crystal; symmetry; case; functional; remark; result; measured
ScNbO4 (scandium orthoniobate); I41/a, No. 88; -; MACE-MPA-0 (machine-learned potential); -; frequency of the lowest Γ-point optical mode (negative values denote imaginary frequencies) 51.81 1/cm; -
WMo2S5Se; P3m1, No. 156; -; RPA@r2SCAN; -; formation energy -0.96 eV atom⁻¹; -
CaAg3Ga2; Cmmm, No. 65; +2% biaxial strain in the (001) plane; MACE-MPA-0 (machine-learned potential); -; "total energy per atom referenced to zero strain 4.586 meV per atom; mean in-plane normal stress in the tension-positive convention 1.731 GPa"; -
TiP-type zirconium monoarsenide; P63/mmc, No. 194; -; DFT (r2SCAN); -; "unit-cell parameter a 3.831 angstrom; c-axis lattice parameter 12.89 angstrom; volumetric mass density 6.734 g/cc; mean nearest-neighbour distance 2.707 angstrom; minimum distance from Zr to its nearest neighbors 2.675 angstrom; longest center-to-vertex distance in the Zr coordination polyhedron 2.801 angstrom"; a = 3.805 Å (powder X-ray diffraction)
4H-carborundum; P63mc, No. 186; -2.4% biaxial strain in the (0001) plane; DD-RSH-CAM; -; theoretical band gap Eg 3.19 eV; unstrained SiC (4H, P63mc): band gap = 3.23 eV (approximate)
TiGeO4; I-4m2, No. 119; -3.6% biaxial strain in the (110) plane, other dimensions held; SG4; without LO-TO splitting; highest Γ-point phonon frequency 826 1/cm; -
LiAgSc2Se3Te; P1; -; PET-MAD-S 1.6 (machine-learned potential); -; bulk modulus 36 GPa; -
Pb2SiS4 (lead thiosilicate); P21/m, No. 11; -; SevenNet-l3i5 (machine-learned potential); -; frequency of the lowest Γ-point optical mode (negative values denote imaginary frequencies) -58.55 1/cm; -
Mg2Al2S3Te2; P-3m1, No. 164; -1.6% biaxial strain in the (0001) plane; r2SCAN+D3(BJ); -; frequency of the lowest Γ-point optical mode (negative values denote imaginary frequencies) 31.96 1/cm; -
CaYPt4Zn2; P-6m2, No. 187; -; hybrid DFT (HSE06); -; theoretical band gap Eg 0.00 eV; -
NiO; P42/mmc; -; hybrid DFT (HSE06); -; theoretical minimum vertical band gap 2.307 eV; NiO (R-3m): band gap = 4.0 eV (powder, O K-edge x-ray emission and absorption)
SrAuGe3; I4mm, No. 107; -; DFT (r2SCAN); -; formation energy -0.41 eV atom⁻¹; -
CaYPd2; P4/mmm, No. 123; -; DFT (r2SCAN); -; "density of states N(E) averaged over approximately EF ± 0.2 eV 0.472 states/eV per atom; ⟨vF⟩ 6.189 10⁵ m/s"; -
In2Ga3P3Te2Se; Pmm2, No. 25; -; DFT (LDA); -; formation energy -0.33 eV atom⁻¹; -
Ba2LaNbO6; R-3, No. 148; -; hybrid DFT (HSE06); -; theoretical minimum vertical band gap 4.755 eV; -
Ba2CrSbO6; Fm-3m, No. 225; +1.5% biaxial strain in the (111) plane; PBE0; -; frequency of the lowest Γ-point optical mode (negative values denote imaginary frequencies) 122.7 1/cm; -
Y3RuZn2; P4/mmm, No. 123; -; SevenNet-0 (machine-learned potential); without LO-TO splitting; highest Γ-point phonon frequency 166 1/cm; -
KTaN2; I-42d, No. 122; -; PET-MAD-S 1.6+D3(BJ) (machine-learned potential); -; mean atomic volume 18.1 A^3/atom; -
SrCu2Al; R-3m, No. 166; -; DFT-PBEsol; -; theoretical band gap Eg 0.00 eV; -
luzonite-type In3GaAs4; P-43m, No. 215; -; DFT-PBEsol; without LO-TO splitting; highest Γ-point phonon frequency 228 1/cm; -
Zn2SSe; Pmc21; -; DFT (r2SCAN); -; "unit-cell parameter a 3.903 angstrom; b 6.758 angstrom; c-axis lattice parameter 6.406 angstrom; volumetric mass density 4.752 g/cc; mean nearest-neighbour distance 2.366 angstrom"; -
VPd2Al; Fm-3m, No. 225; -; DFT-PBEsol; not the ground state; formation energy -0.44 eV atom⁻¹; -
RbAu3Si; R3m; -; optB88-vdW; -; formation energy -0.25 eV atom⁻¹; -
RbVOBr3Cl; P1, No. 1; -; DFT (r2SCAN); -; mean atomic volume 28.7 A^3/atom; -